{"compound": "FePdCo2", "space_group": "I4/mmm", "method": "PBEsol", "volume per atom [Å^3/atom]": 11.8}
{"compound": "Co4 Fe1 Pt3", "space_group": "I4/mmm", "method": "PET-OMat-S (machine-learned potential)", "volume per atom [Å^3/atom]": 13.0}
{"compound": "Au1 Sb1 Sn8", "space_group": "C222", "system": "+1.5% (010) biaxial strain", "method": "PBEsol", "volume per atom [Å^3/atom]": 26.7}
{"compound": "I1 Tl1", "space_group": "P6_3/mmc", "method": "rev-vdW-DF2", "volume per atom [Å^3/atom]": 53.0, "experimental value": "I1 Tl1 (Pm-3m): volume 36.99 Å³/atom (diffraction)"}
{"compound": "B4 C1 Co10 Te1", "space_group": "I422", "system": "-1% (001) biaxial strain", "method": "PBE", "volume per atom [Å^3/atom]": 9.3}
{"compound": "MgCdO2", "space_group": "P4/mmm", "method": "rSCAN", "volume per atom [Å^3/atom]": 11.6}
{"compound": "Co4 Ge7 Si1", "space_group": "C2", "system": "under uniaxial strain of +0.75% in the [100] direction", "method": "PBE", "volume per atom [Å^3/atom]": 14.4}
{"compound": "Mo1 N2 W1", "space_group": "P6_3/mmc", "system": "-0.75% (0001) biaxial strain", "method": "PET-OMat-S (machine-learned potential)", "volume per atom [Å^3/atom]": 10.1}
{"compound": "Co1 Pd1", "space_group": "P4/mmm", "method": "AM05", "volume per atom [Å^3/atom]": 12.6}
{"compound": "Al1 N4 Sc2 Y1", "space_group": "I-4m2", "system": "under uniaxial strain of +0.75% in the [100] direction", "method": "PBE", "volume per atom [Å^3/atom]": 11.9}
{"compound": "ZrWO5", "space_group": "Pm", "system": "-1% biaxial strain in the (001) plane", "method": "r2SCAN", "volume per atom [Å^3/atom]": 13.5}
{"compound": "Ge1 Hf1 O8 Si1 W1", "space_group": "P-1", "method": "PET-MAD-S 1.6 (machine-learned potential)", "volume per atom [Å^3/atom]": 10.1}
{"compound": "Na2 Nb1 O6 Ta1", "space_group": "R-3", "method": "PBEsol", "volume per atom [Å^3/atom]": 11.9}
{"compound": "Co3 Cu3 Fe1 W1", "space_group": "P-4m2", "method": "EAM (force field)", "volume per atom [Å^3/atom]": 12.0}
{"compound": "HgZnSeTe", "space_group": "P2", "system": "+1.5% biaxial strain in the (001) plane", "method": "PBEsol", "volume per atom [Å^3/atom]": 25.5}
{"compound": "Ga1 Na1 S1 Se1", "space_group": "R3m", "method": "rev-vdW-DF2", "volume per atom [Å^3/atom]": 20.4}
{"compound": "Co8 Nb3 Ta1", "space_group": "R3m", "system": "under uniaxial strain of +0.8% in the [0001] direction", "method": "PBE", "volume per atom [Å^3/atom]": 12.7}
{"compound": "CuAu-ordered InGaP2", "space_group": "P-4m2", "method": "MACE-MPA-0 (machine-learned potential)", "volume per atom [Å^3/atom]": 23.8}
{"compound": "Ca2 O6 P1 Sc1", "space_group": "I4/m", "method": "PBEsol", "volume per atom [Å^3/atom]": 10.4}
{"compound": "wurtzite AlP", "method": "LDA", "volume per atom [Å^3/atom]": 20.1}
{"compound": "In2TeSe", "space_group": "P63mc", "method": "r2SCAN+D3(BJ)", "volume per atom [Å^3/atom]": 32.8}
{"compound": "Al1 Ga1 N2", "space_group": "P3m1", "system": "P3m1 ordered phase, 33% dissimilar pairs", "method": "PET-OMat-S (machine-learned potential)", "volume per atom [Å^3/atom]": 11.2}
{"compound": "Al1 In2 N6 Sc3", "space_group": "C2/m", "system": "+1.5% (001) biaxial strain", "method": "PBE", "volume per atom [Å^3/atom]": 11.8}
{"compound": "S2 Se1 Zn3", "space_group": "Imm2", "method": "Stillinger-Weber (force field)", "volume per atom [Å^3/atom]": 21.0}
{"compound": "Mo3NbS4Se4", "space_group": "P3m1", "method": "GFN1-xTB (tight binding)", "volume per atom [Å^3/atom]": 18.2}
{"compound": "Au1 In1 Sb2", "space_group": "P3m1", "method": "PBE", "volume per atom [Å^3/atom]": 32.8}
{"compound": "Ga1 In3 Se2 Te2", "space_group": "F222", "system": "+1% (100) biaxial strain", "method": "PBE", "volume per atom [Å^3/atom]": 30.6}
{"compound": "Au1 Cr1 Te2", "space_group": "P-3m1", "system": "+1% (11-20) biaxial strain", "method": "PBE", "volume per atom [Å^3/atom]": 24.0}
{"compound": "O2 Ta1", "space_group": "Pa-3", "method": "rVV10", "volume per atom [Å^3/atom]": 11.2, "experimental value": "O2 Ta1 (I41/a): volume 11.31 Å³/atom (diffraction)"}
{"compound": "Ga3 In1 Se4", "space_group": "P3m1", "system": "-1% (0001) biaxial strain", "method": "r2SCAN+rVV10", "volume per atom [Å^3/atom]": 25.3}
{"compound": "Ge1 Pt4 Si1", "space_group": "P-6m2", "method": "PBEsol", "volume per atom [Å^3/atom]": 14.9}
{"compound": "chalcopyrite MgSiN2", "space_group": "I-42d", "system": "-0.75% uniaxial strain along [110]", "method": "PBE", "volume per atom [Å^3/atom]": 10.8}